AgCs2CuO2 (C2/m) by GGA-PBE -> average volume per atom 29 Å^3/atom
Hg6Se3TeS2 (P2) by PET-OMat-S (machine-learned potential) -> average volume per atom 29 Å^3/atom
cubic magnesium stannide by r2SCAN meta-GGA -> average volume per atom 26 Å^3/atom [measured: volume 25.73 Å³/atom (diffraction)]
MgO6Si2Zn (Cm), uniaxial [010] strain of +2% by PET-OMat-S (machine-learned potential) -> average volume per atom 11 Å^3/atom
GaIn2N4Sc (Cm), at a pressure of 2.5 GPa by PET-OMAD-S (machine-learned potential) -> average volume per atom 14 Å^3/atom
NbW (Cmmm), at a pressure of 9 GPa by SCAN -> average volume per atom 16 Å^3/atom
AuCuSn2 (P-3m1), uniaxial [0001] strain of -3% by optB88-vdW -> average volume per atom 21 Å^3/atom
As2CdPb2 (Cmc2_1) by GGA-PBE -> average volume per atom 29 Å^3/atom
N8PbSi5 (R-3m), biaxial ε∥ = +4.5%, (0001) plane by r2SCAN meta-GGA -> average volume per atom 10 Å^3/atom
Mg3O4Zn (Pmmm), uniaxial [100] strain of -3% by PET-MAD-S 1.6 (machine-learned potential) -> average volume per atom 9 Å^3/atom
AsPPbSi (R3m), at a pressure of 8 GPa by rev-vdW-DF2 -> average volume per atom 21 Å^3/atom
Mn3CoNi4 (Cmmm) by PET-OMat-S (machine-learned potential) -> average volume per atom 12 Å^3/atom
potassium hexabromostannate (P2_1/c) by PET-MAD-S 1.6 (machine-learned potential) -> average volume per atom 33 Å^3/atom
AlGa2In2N6Sc (Cm), uniaxial [001] strain of -0.5% by MACE-MPA-0 (machine-learned potential) -> average volume per atom 13 Å^3/atom
O6ScY3 (R3), biaxial ε∥ = +1%, (10-10) plane by DFT-LDA -> average volume per atom 13 Å^3/atom
CsCl-type LiMg by r2SCAN+D3(BJ) -> average volume per atom 20 Å^3/atom
Cu3Ni (Cmmm), biaxial ε∥ = -2.4%, (100) plane by GGA-PBEsol -> average volume per atom 11 Å^3/atom
ScF3 (P-3m1), at 12 GPa by DFT-LDA -> average volume per atom 10 Å^3/atom [measured: ScF3 (Pm-3m) at ambient pressure: volume 16.15 Å³/atom (300 K, diffraction)]
In3AlN4 (Pm) by GGA-PBEsol -> average volume per atom 14 Å^3/atom
cubic perovskite potassium nickel trifluoride, biaxial ε∥ = +1.5%, (001) plane by MACE-MPA-0 (machine-learned potential) (remark: not the ground state) -> average volume per atom 14 Å^3/atom
In2N4ScY (Cm), biaxial ε∥ = -1%, (100) plane by PET-MAD-S 1.6 (machine-learned potential) -> average volume per atom 13 Å^3/atom
FeHS2 (Cmcm) by GGA-PBEsol -> average volume per atom 13 Å^3/atom
SSe2TeZn4 (P3m1), biaxial ε∥ = +2%, (0001) plane by r2SCAN meta-GGA -> average volume per atom 24 Å^3/atom
Hf2NbO8Zr (Amm2) by GGA-PBEsol -> average volume per atom 11 Å^3/atom
IIn2P (P3m1), biaxial ε∥ = -0.8%, (0001) plane by PBE+D3(BJ) -> average volume per atom 28 Å^3/atom
O4SiSn (P2), biaxial ε∥ = -2.4%, (100) plane by MACE-MPA-0 (machine-learned potential) -> average volume per atom 14 Å^3/atom
HgSiBi2 (P3m1), at 3 GPa by GGA-PBE -> average volume per atom 34 Å^3/atom
zinc indium sulfide (Fmm2) by r2SCAN meta-GGA -> average volume per atom 24 Å^3/atom [measured: ZnIn2S4 (R3m): volume 22.90 Å³/atom (diffraction)]
hcp hafnium, uniaxial [11-20] strain of -1% by PET-OMAD-S (machine-learned potential) -> average volume per atom 22 Å^3/atom [measured: unstrained Hf (P63/mmc): volume 22.38 Å³/atom (diffraction)]
wurtzite magnesium telluride (P6_3mc), biaxial ε∥ = -1.5%, (10-10) plane by GGA-PBE -> average volume per atom 34 Å^3/atom [measured: unstrained MgTe (P63mc): volume 32.42 Å³/atom (diffraction)]
alpha-LiGaO2 (R-3m) by MACE-MPA-0 (machine-learned potential) -> average volume per atom 9 Å^3/atom [measured: LiGaO2 (Pna21): volume 10.75 Å³/atom (diffraction)]
BaGe (Cmcm) by GGA-PBEsol -> average volume per atom 32 Å^3/atom [measured: volume 32.45 Å³/atom (diffraction)]